DFT results

## UCsO3 in No. 221
r2SCAN+U results
calculated band gap: 2.38 eV

## ThCeSr2N4 in No. 10
HSE06 hybrid DFT results
calculated band gap: 1.81 eV

## GdLiPo2 in No. 166
HSE06 hybrid DFT results
calculated band gap: 1.23 eV

## SrTaO3 in Pnma
HSE06 hybrid DFT results
calculated band gap: 0.00 eV

## Zn2PtZr in No. 63
r2SCAN meta-GGA results
calculated band gap: 0.00 eV

## ordered YAuGe0.5Si0.5 in No. 187
HSE06 hybrid DFT results
calculated band gap: 0.00 eV

## NdCeN2 in No. 166
r2SCAN meta-GGA results
remark: 4f levels left out
calculated band gap: 0.00 eV

## InNi3As in No. 59
HSE06 hybrid DFT results
calculated band gap: 0.00 eV

## ordered Sr0.5Ca0.5O2 in No. 5
GW (G0W0@r2SCAN) results
calculated band gap: 6.31 eV

## ScAs3S6 in No. 11
GW (G0W0@r2SCAN) results
calculated band gap: 1.40 eV

## ordered Cs1.5K0.5CrO4 in No. 164
HSE06 hybrid DFT results
calculated band gap: 4.55 eV

## InIr4Sc5 in No. 123
r2SCAN meta-GGA results
calculated band gap: 0.00 eV

## Na4YPu3S8 in R-3m
HSE06 hybrid DFT results
calculated band gap: 2.33 eV

## Mg2(SO3)(SO4) in P-1
HSE06 hybrid DFT results
calculated band gap: 6.61 eV

## Ga16Pt7Ti6 in No. 225
r2SCAN meta-GGA results
calculated band gap: 0.00 eV

## Au5Pd6V in No. 71
HSE06 hybrid DFT results
calculated band gap: 0.00 eV

## Al2Ca5P6 in No. 55
r2SCAN meta-GGA results
calculated band gap: 0.81 eV

## škáchaite (CaCoC2O6)
HSE06 hybrid DFT results
calculated band gap: 4.68 eV

## ZnHfSi in No. 62
r2SCAN meta-GGA results
calculated band gap: 0.00 eV

## ordered YZnGe0.5Si0.5 in No. 59
r2SCAN meta-GGA results
calculated band gap: 0.00 eV

## alpha-diboron trioxide in No. 152
r2SCAN meta-GGA results
calculated band gap: 7.35 eV
measured: band gap = 9.0 eV (α, hexagonal)

## Co3W in No. 139
r2SCAN meta-GGA results
calculated band gap: 0.00 eV

## C10H8ClMnN3O2 in No. 2
HSE06 hybrid DFT results
calculated band gap: 3.45 eV

## CoTeO4 in No. 14
r2SCAN+U results
calculated band gap: 1.25 eV
measured: band gap = 2.42 eV (dirutile-type monoclinic, optical absorption spectroscopy)